First-principles data

| Formula | Space group | Case | measured | Functional | Remark | Result |
|---|---|---|---|---|---|---|
| GaAlPN | Pmm2 | - | - | r2SCAN | - | density of states within about 0.2 eV of the Fermi level 0.034 states/eV per atom |
| Ga4PAs2Sb | I-4, No. 82 | -3% axial strain in the [110] direction | - | LC-ωPBE | - | theoretical band gap 5.43 eV |
| SrRu2As2 | I4/mmm, No. 139 | - | - | WC | doubtful: it includes the strain energy of another functional's geometry | formation energy -0.66 eV/atom |
| TiCoIrSn | I-4m2 | - | - | AM05 | - | theoretical band gap 0.00 eV |
| AgCu2Al | P-6m2, No. 187 | - | - | PBEsol | without LO-TO splitting | highest zone-center phonon 325 cm-1 |
| HfSn2PtS8 | C2/m, No. 12 | -3% (100) biaxial strain | - | r2SCAN | - | lowest optical phonon at the zone centre (negative if imaginary) -45.55 cm⁻¹ |
| CaMgSe2 | R-3m, No. 166 | - | - | HSE06 | - | theoretical band gap 3.38 eV |
| RbMg4As3 | P4/mmm, No. 123 | in the unit cell of RbMg4Sb3 | - | HSE03 | - | theoretical band gap 1.29 eV |
| Rh2CuTi3 | Cmmm, No. 65 | - | - | PBEsol | - | volume 14.3 Å³/atom |
| BeCdSn2SbAs3 | Cm, No. 8 | - | - | HISS | - | theoretical smallest direct gap 0.674 eV |
| W3GeO8 | Immm | - | - | PBEsol | - | mean distance from W to its 6 nearest neighbours 2.025 Å |
| Sn5GeAs6 | Cm, No. 8 | - | - | rVV10 | - | bulk modulus 33 GPa |
| Zr4N2AsSb | P-6m2, No. 187 | - | - | PBEsol | without LO-TO splitting | highest zone-center phonon 487 cm-1 |
| ZnSnBi2 | I-42d | - | - | HSE06 | - | elastic constant C44 26.44 GPa; Poisson's ratio (Hill average) 0.281; longitudinal speed of sound in a polycrystal 3.025 km/s; transverse speed of sound in a polycrystal 1.669 km/s; elastic Debye temperature 169.6 K |
| Hf2TeSeS8 | P-1, No. 2 | - | - | SevenNet-l3i5+D3(BJ) (machine-learned potential) | - | shear modulus (Hill average) 22.21 GPa; Young's modulus (Hill average) 57.00 GPa; highest zone-centre vibration of the computed cell 330.7 cm⁻¹; Poisson's ratio (Hill average) 0.283 |
| fergusonite YTaO4 | C2/c, No. 15 | pressurized to 1.5 GPa | YTaO4 (P2/c) at ambient pressure: volume 12.22 Å³/atom (diffraction) | LDA | - | volume 11.6 Å³/atom |